{"compound": "rhombohedral antimony tritelluride", "space_group": "R-3m, No. 166", "method": "r2SCAN+rVV10", "V/N [Å³/atom]": 31.2, "measured": "volume = 31.97 Å³/atom (302 K, diffraction)"}
{"compound": "orthorhombic Sn3Cu2La3", "space_group": "Cmcm, No. 63", "method": "r2SCAN, for the best-conducting or the mean polarisation", "remark": "above a zero of ε1 at 0.64 eV that is too damped to count", "energy ħω_pl of the lowest plasma resonance (highest-conductivity or mean polarisation) [eV]": 12.73}
{"compound": "MgGa2SiN4", "space_group": "I-42m", "system": "(110) surface", "method": "r2SCAN", "surface energy per unit area [J/m²]": 2.15}
{"compound": "Fe3CoAl4", "space_group": "I4/mmm", "method": "r2SCAN", "remark": "the magnetic order is undecided", "maximum local moment m_max [μB]": 2.22, "Js [T]": 0.39, "unsigned degree of spin polarisation at EF [%]": 70}
{"compound": "hexagonal Hg6LaCa", "space_group": "P-6m2, No. 187", "method": "r2SCAN", "V/N [Å³/atom]": 25.4}
{"compound": "cubic RhV6Si", "space_group": "Pm-3, No. 200", "system": "gap: HSE06", "method": "Meep, on r2SCAN+rVV10", "mask-induced best-focus difference between two pitches [nm]": 10.8, "contrast for dense lines and spaces on the mask [%]": 92.5}
{"compound": "orthorhombic In4Ba5Te4S7", "space_group": "Imm2, No. 44", "method": "derived from AMSET without the carriers' screening of phonons (r2SCAN's bands fitted to HSE06's, with spin-orbit coupling), and from the phonons' Boltzmann equation (r2SCAN)", "peak n-type ZT at 600 K with the lattice thermal conductivity scaled from 300 K": 0.194}
{"compound": "orthorhombic Sn3Pd5Ba", "space_group": "Cmcm, No. 63", "method": "r2SCAN", "modulus of rigidity [GPa]": 22, "E-modulus [GPa]": 62}
{"compound": "tetragonal Nb3P", "space_group": "P42/n, No. 86", "system": "(100) face", "method": "r2SCAN", "surface energy per unit area [J/m²]": 2.46}
{"compound": "hexagonal ZnTi4N2", "space_group": "P63/mmc, No. 194", "method": "r2SCAN", "ΔEf [eV/atom]": -1.25}
{"compound": "hexagonal Sn5GaMn6Zr", "space_group": "P-6m2, No. 187", "system": "(0001) face", "method": "r2SCAN", "vacuum work function [eV]": 4.53}
{"compound": "Y2CS", "space_group": "R-3m", "method": "r2SCAN+rVV10", "thermal-conductivity-weighted median phonon mean free path at room temperature from r2SCAN BTE calculations [nm]": 35.2, "four-phonon scattering fraction for heat-carrying modes at room temperature from the Boltzmann transport equation with r2SCAN [%]": 5.2}
{"compound": "NdB6", "space_group": "Pm-3m", "method": "r2SCAN", "D_calc [g/cc]": 4.94, "formation energy with respect to competing phases [meV/atom]": -96, "DOS at EF [per eV per atom]": 0.10, "measured": "density = 4.95 g/cm³ (cubic, theoretical density from lattice)"}
{"compound": "monoclinic SiBrCl2", "space_group": "C2/m, No. 12", "method": "AMSET without the carriers' screening of phonons (r2SCAN's bands fitted to HSE06's, with spin-orbit coupling)", "ratio of POP to total scattering rate for electrons in the pristine crystal at T = 600 K [%]": 87, "ratio of the maximum n-type power factor along the best axis to the worst-axis power factor at the same carrier concentration (AMSET, 600 K)": 7.1, "(S²σ)_max along the best-performing axis (n-type, T = 600 K, AMSET) [μW/(cm K²)]": 1.4, "n-type electrical conductivity from AMSET at a carrier density of 10¹⁹ cm⁻³ and T = 600 K [S/cm]": 1, "electron mobility at n = 10¹⁹ cm⁻³ and 600 K (AMSET) [cm²/Vs]": 1}
{"compound": "orthorhombic MnLuGe2", "space_group": "Cmmm, No. 65", "method": "r2SCAN+DMFT at 600 K with a fixed double counting", "relative change in resistivity for a tenfold reduction in the assumed scattering rate [%]": 1, "paramagnetic-state power factor at 600 K from dynamical mean-field theory [μW/(cm K²)]": 0.3, "electronic thermal conductivity κe in the paramagnetic state at 600 K from DMFT [W/(m K)]": 6.1}
{"compound": "monoclinic Cr3Al3Li4Sb2O16", "space_group": "Cm, No. 8", "method": "HSE06, on the structure from r2SCAN+U, of the electrons alone, at long wavelengths", "optical anisotropy Δn": 0.058, "RI": 1.900}